DFT results

r²SCAN predicts that MgZrRu4 (F-43m) has a minimum optical phonon frequency ω_min at the Γ point (imaginary modes negative) of 57.69 cm⁻¹. r²SCAN predicts that ScRhNiIn intermetallic (F4̄3m) has an average volume per atom of 15.9 Å3/atom. DD-r2SCANH gives CdHgZn₆Te₈ (cadmium mercury zinc telluride) (P3m1) a theoretical E_g^dir of 1.499 eV. HISS+SOC gives Hf₂Sn intermetallic (Cmmm) a DOS within ~0.2 eV of E_F of 0.509 states/eV per atom. RS-DDH gives NaNbF₆ (sodium niobium fluoride) (Fm3̄m) (on the lattice of InNbF6) a theoretical E_g^dir of 12.02 eV. HSE06 predicts that InTe (indium telluride) (Fm3̄m) has an average volume per atom of 30.1 Å3/atom. Measurements on it find a volume of 29.22 Å³/atom (diffraction). PBEsol+D3 predicts that LiSrAs (lithium strontium arsenide) (P6̄m2) (remark: doubtful) has a m_h* (harmonic average over directions) of 0.502 m₀. r²SCAN predicts that LaNiSi₂ (lanthanum nickel silicide) (R3m) (on the lattice of SrNiSi2) has a resistivity ρ at 300 K of 36.2 μΩ·cm. r²SCAN gives Mg₇Se₃Te₄ (R3m) an electron band mass of 0.24 m₀. PBEsol+D3(BJ) gives BaSrHgSb₂ (barium strontium mercury antimonide) (Cmc2₁) a minimum optical phonon frequency ω_min at the Γ point (imaginary modes negative) of 34.06 cm⁻¹. PBEsol+U predicts that Ba₂RuInO₆ (barium ruthenium indium oxide) (Fm3̄m) (remark: not the ground state) has a total magnetic moment per atom of 0.30 μ_B/atom. r²SCAN predicts that ordered GaAs₀.₈Sb₀.₂ (R3m) (at 1.5 GPa) has an a-axis length of 4.046 Å, a cell length c of 49.59 Å, a volumetric mass density of 5.457 g/cm³, a mean distance to the closest neighbouring atom of 2.452 Å, a distance from gallium to the closest atom in its first coordination shell of 2.428 Å and a distance from gallium to the furthest atom in its first coordination sphere of 2.624 Å. PBEsol gives Zn₃AsCl₂I (Pm) a compression modulus of 27 GPa. PBEsol gives Hf₂AuC (hafnium gold carbide) (R3m) (on the lattice of Nb2AuC) a basal-plane resistivity due to electron-phonon scattering at room temperature of 26.78 μΩ·cm, a phonon-limited resistivity along the c axis at room temperature of 94.70 μΩ·cm, an electron-phonon interaction constant lambda of 0.731 and an electron mean free path at room temperature of 2.803 nm. rev-vdW-DF2 predicts that TaTiSi₄ (tantalum titanium silicide) (Cm) has a DOS within ~0.2 eV of E_F of 0.436 states/eV per atom. r2SCAN+D3(BJ) predicts that LaScO₃ (lanthanum scandium oxide) (P6̄m2) (on the lattice of LaYO3) has a theoretical electronic band gap of 1.92 eV. When unstrained LaScO3 (Pnma) is measured, the band gap is 6.0 eV (onset of optical conductivity). HSE06 predicts that AgZrSe2 (P-3m1) has a minimum optical phonon frequency ω_min at the Γ point (imaginary modes negative) of 51.36 cm⁻¹. HSE06 gives TaPt₂ intermetallic (Immm) (+1.2% shear strain between [100] and [010]) a minimum optical phonon frequency ω_min at the Γ point (imaginary modes negative) of 109.8 cm⁻¹. HSE06 gives KLu₂TaO₆ (potassium lutetium tantalum oxide) (C2/m) an average volume per atom of 13.6 Å3/atom. r²SCAN gives CaAuCuGe₂ (calcium gold copper germanide) (I4̄m2) a basal-plane resistivity due to electron-phonon scattering at room temperature of 21.50 μΩ·cm, a phonon-limited resistivity along the c axis at room temperature of 11.98 μΩ·cm, an electron-phonon interaction constant lambda of 0.480 and an electron mean free path at room temperature of 8.324 nm. HSE06+BSE predicts that NaLi₃TiS₄ (sodium lithium titanium sulfide) (P4̄3m) has a lowest direct exciton binding energy of 1.676 eV and a spectral position of the lowest-energy bright exciton of 2.525 eV. LDA predicts that SnSe (P3m1) has an average volume per atom of 26.7 Å3/atom. When SnSe (Fm-3m) is measured, the volume is 27.27 Å³/atom (diffraction). PBEsol gives In₅GaP₅As (P3m1) (+2% biaxial strain in the (11-20) plane, other dimensions held) (remark: without LO-TO splitting) a top zone-centre optical mode of 332 cm⁻¹. DD-r2SCANH gives CSe (Pnma) (at 0.5 GPa) a theoretical electronic band gap of 4.18 eV. r²SCAN predicts that KRhS2 (P-3m1) (remark: without LO-TO splitting) has a top zone-centre optical mode of 326 cm⁻¹. PBEsol predicts that HgSe (mercury selenide) (P3₂21) (remark: without LO-TO splitting) has a top zone-centre optical mode of 211 cm⁻¹. In the lab, HgSe (F-43m) shows a highest zone-centre phonon of 133 cm⁻¹ (90 K, Raman scattering). LDA gives Ba₆In₄AsP₇ (P1) (remark: doubtful: it includes the strain energy of another functional's geometry) a formation energy per atom of -0.83 eV per atom. LDA predicts that ZnGeN₂ (I4̄2d) (remark: without LO-TO splitting) has a top zone-centre optical mode of 756 cm⁻¹. As measured, ZnGeN2 (Pna21) has a highest zone-centre phonon of 785.9 cm⁻¹ (single crystal, polarized micro-Raman). PBEsol predicts that Cr6Al2GaC3 (C2/m) has a total magnetic moment per atom of 0.33 μ_B/atom. LAK gives Hf2CuSn (P4/mmm) an average volume per atom of 19.9 Å3/atom. vdW-DF-C09 predicts that CsSbS2 (R-3m) has an electron band mass of 0.22 m₀. r²SCAN gives LaAu₃Cu₂ intermetallic (P6/mmm) a formation energy per atom of -0.40 eV per atom.